PET-OMat-S (machine-learned potential) gives Sc5Al2N7 (R-3m, no. 166) an elastic constant C44 of 140.6 GPa. MACE-MPA-0 (machine-learned potential) predicts that CoCu5 (P4/mmm, no. 123) has an elastic constant C44 of 83.64 GPa, a Poisson's ratio (Hill average) of 0.332, a longitudinal speed of sound in a polycrystal of 4.856 km/s, a transverse speed of sound in a polycrystal of 2.434 km/s and an elastic Debye temperature of 356.4 K. DFT (PBEsol) predicts that ZrZn3 (Pm-3m, no. 221) (at the lattice parameters of TiZn3) has an elastic constant C44 of 110.3 GPa, a Poisson's ratio (Hill average) of 0.321, a longitudinal speed of sound in a polycrystal of 5.722 km/s, a transverse speed of sound in a polycrystal of 2.938 km/s and an elastic Debye temperature of 403.0 K. DFT (PBEsol) gives CsCl-type ZrOs an elastic constant C44 of 96.98 GPa, a melting point of 2202 K, a Poisson's ratio (Hill average) of 0.294, a longitudinal speed of sound in a polycrystal of 5.235 km/s, a transverse speed of sound in a polycrystal of 2.826 km/s and an elastic Debye temperature of 364.4 K. PBE+D3(BJ) gives Ba3ZnP2S (P4/mmm, no. 123) an elastic constant C44 of -11.86 GPa. DFT (PBE) gives WP (I41md, no. 109) (remark: doubtful: differences from other cells or methods may come from unequal k-meshes, smearings or other settings) an elastic constant C44 of 112.1 GPa, a Poisson's ratio (Hill average) of 0.286, a longitudinal speed of sound in a polycrystal of 5.741 km/s, a transverse speed of sound in a polycrystal of 3.142 km/s and an elastic Debye temperature of 426.6 K. When WP (Pnma) is measured, the Debye temperature is 472 K (single crystal, calorimetric, low-temperature specific heat). SevenNet-0+D3(BJ) (machine-learned potential) predicts that Sb2Te3 (R-3m, no. 166) (under an applied pressure of 4.5 GPa) has an elastic constant C44 of 30.77 GPa. MACE-MPA-0 (machine-learned potential) gives YbMn2SbBi (P3m1, no. 156) an elastic constant C44 of 19.88 GPa. MACE-MPA-0 (machine-learned potential) gives Ba2TaHfO6 (P4/mmm, no. 123) an elastic constant C44 of 67.88 GPa, a Poisson's ratio (Hill average) of 0.281, a longitudinal speed of sound in a polycrystal of 5.608 km/s, a transverse speed of sound in a polycrystal of 3.096 km/s and an elastic Debye temperature of 420.8 K. PET-OMat-S (machine-learned potential) gives In3V3N8 (P-6, no. 174) an elastic constant C44 of 16.48 GPa. PET-OMAD-S (machine-learned potential) predicts that ordered Ge0.2Si0.8C (P3m1, no. 156) has an elastic constant C44 of 143.6 GPa. DFT (PBEsol) predicts that Na (Im-3m) has an elastic constant C44 of 6.31 GPa and a Poisson's ratio (Hill average) of 0.340. Measurements on Na (Im-3m) find a C44 of 4.19 GPa (single crystal, 299 K, adiabatic) and a Poisson's ratio of 0.34 (bcc, 298 K). PET-OMAD-S (machine-learned potential) predicts that TaWMo3N5 (P3m1, no. 156) has an elastic constant C44 of 109.4 GPa. PET-MAD-S 1.6 (machine-learned potential) gives Ag2GaAlTe4 (I-4, no. 82) an elastic constant C44 of 22.84 GPa. MACE-MPA-0 (machine-learned potential) gives SrBaHfSnO6 (P4/mmm, no. 123) an elastic constant C44 of 81.62 GPa, a Poisson's ratio (Hill average) of 0.244, a longitudinal speed of sound in a polycrystal of 6.109 km/s, a transverse speed of sound in a polycrystal of 3.557 km/s and an elastic Debye temperature of 483.1 K. SevenNet-l3i5 (machine-learned potential) gives Cr4ZnGeC2 (P-6m2) an elastic constant C44 of 38.22 GPa.